compound & symmetry & case & theory & remark & result & experiment \\
\hline
cubic CuInAl₄O₈ & F4̄3m & - & MACE-MPA-0 (machine-learned potential) & - & modulus of rigidity (Hill average) 71.09 GPa; Young's modulus (Voigt–Reuss–Hill average) 188.8 GPa; elastic constant C11 246.8 GPa; elastic constant C12 150.8 GPa; elastic constant C44 92.49 GPa; Poisson's ratio (Voigt–Reuss–Hill average) 0.328 & - \\
YTiNi4Ga2 & P-6m2 & - & SOGGA & - & cell volume per atom 14 Å^3/atom & - \\
rhombohedral SbAsN₆ & R3 & under uniaxial strain of +1.5% in the [112̄0] direction & GGA-PBEsol & - & E(ε) − E(0) 0.627 meV atom⁻¹; stress along the uniaxial loading direction (positive for tension) 1.151 GPa & - \\
orthorhombic CsAlSe₂ & Ama2 & with the lattice vectors of CsAlTe₂ & HSE06+BSE & - & binding energy of the first direct exciton 0.735 eV & - \\
orthorhombic BaMg₂S₃ & Immm & - & GW (G₀W₀@r²SCAN) & - & computed band gap 3.5 eV & - \\
Cs5H3F2 & C2/m & -2.4% biaxial strain in the (001) plane & r²SCAN & without LO-TO splitting & ω_max(Γ) 698 cm^-1 & - \\
orthorhombic Ni₅Sb & Cmmm & - & optB88-vdW & - & cell volume per atom 12 Å^3/atom & - \\
monoclinic Cu₂CdSnSSe₃ & Cm & under uniaxial strain of +2% in the [010] direction & GGA-PBEsol & - & E(ε) − E(0) 1.953 meV atom⁻¹; stress along the uniaxial loading direction (positive for tension) 1.359 GPa & - \\
Mg3ZnSeTe3 & R3m & - & SCAN+rVV10 & - & computed band gap 1.9 eV & - \\
tetragonal Hf₄NiAl & I422 & - & rMS-RPBEl & - & ΔH_f -0.2 eV per atom & - \\
ScInS2 & P63/mmc & - & GGA-PBEsol & - & cell volume per atom 21 Å^3/atom & - \\
tetragonal Mo₃IrPt₂ & P4/mmm & - & OFR2 & - & cell volume per atom 15 Å^3/atom & - \\
monoclinic Sc₆S₂Se₂Te₅ & C2/m & - & rVV10 & - & hole eff. mass (directional harmonic avg.) 0.298 m0; modulus of rigidity (Hill average) 18.22 GPa; Young's modulus (Voigt–Reuss–Hill average) 45.80 GPa; Poisson's ratio (Voigt–Reuss–Hill average) 0.257 & - \\
tetragonal HfW₅Ga₂ & P4̄m2 & - & PET-OMat-S (machine-learned potential) & without LO-TO splitting & ω_max(Γ) 267 cm^-1 & - \\
tetragonal LaAu₄ & I4/mmm & - & GGA-PBEsol & - & elastic constant C33 154.9 GPa; elastic constant C44 15.82 GPa; unscreened plasma energy averaged over polarisation directions 5.296 eV; basal-plane Drude plasma energy ħω_p 5.517 eV; free-carrier plasma energy in the c direction 4.823 eV; ρ × λ (directional average) 14.45 10⁻¹⁶ Ω m² & - \\
Cs3TlF4 & R3m & +2% biaxial strain in the (0001) plane & r²SCAN & without LO-TO splitting & ω_max(Γ) 216 cm^-1 & - \\
GaAsO4 & C2221 & - & r²SCAN+D3(BJ)-ATM & - & cell volume per atom 14 Å^3/atom & GaAsO4 (P3121): volume = 13.61 Å³/atom (173 K, diffraction) \\
monoclinic KRbLaYTe₂S₂ & P2/m & - & MACE-MPA-0 (machine-learned potential) & - & cell volume per atom 35 Å^3/atom & - \\
trigonal Ba₃SrTa₂O₉ & P3̄m1 & -1.2% equibiaxial strain in (101̄0) & HSE06 & - & wavenumber of the lowest-lying optical phonon at the Brillouin zone centre (negative if imaginary) -101.0 cm^-1 & - \\
Ca2Zn3S4Te & R3m & - & r²SCAN & - & hole eff. mass (directional harmonic avg.) 0.669 m0 & - \\
hexagonal RbIrTe₂ & P6₃/mmc & with the lattice vectors of CsIrTe₂ & GGA-PBEsol & doubtful & ⟨ε_∞⟩ 13.13; orientationally averaged refractive index in the long-wavelength limit 3.624 & - \\
VSn2Se6 & R-3 & - & rVV10 & not the ground state; doubtful; without LO-TO splitting & ω_max(Γ) 207 cm^-1 & - \\
trigonal Mg₂Ga₂S₃Te₂ & P3̄m1 & - & DD-r²SCANH & - & computed band gap 2.4 eV & - \\
rhombohedral Co₄P₄SeS₃ & R3 & - & PBEsol+U & - & static dielectric constant 21 & - \\
Hf2GeN4 & I-42d & +1.2% uniaxial strain along [001] & GGA-PBEsol & without LO-TO splitting & ω_max(Γ) 773 cm^-1 & - \\
orthorhombic YAgHfS₄ & Imma & - & GGA-PBEsol & - & transverse elastic wave velocity in the polycrystal 2.172 km s⁻¹; Debye temperature from elastic constants 257.2 K & - \\
monoclinic CaOF & C2/m & - & r²SCAN & - & electron effective mass m* 1.33 m0 & - \\
normal spinel MgIn₂O₄ & - & - & PBEsol+D3(BJ) & - & cell volume per atom 13 Å^3/atom & - \\
Ba2CaS3 & P-3m1 & - & r²SCAN & - & elastic constant C33 83.07 GPa; elastic constant C44 37.19 GPa; Poisson's ratio (Voigt–Reuss–Hill average) 0.254; longitudinal sound speed in the polycrystalline material 4.764 km s⁻¹; transverse elastic wave velocity in the polycrystal 2.735 km s⁻¹; Debye temperature from elastic constants 292.4 K & - \\
ZrAu2Al & P63/mmc & - & EAM (force field) & without LO-TO splitting & ω_max(Γ) 230 cm^-1 & - \\
hexagonal RbBrCl₂ & P6₃/mmc & - & r²SCAN & - & computed smallest valence-to-conduction band gap at the same k-point 2.794 eV & - \\
tetragonal YPt₅As & P4/mmm & - & HSE06 & - & electronic density of states near the Fermi level (within about 0.2 eV) 0.218 states/eV per atom & - \\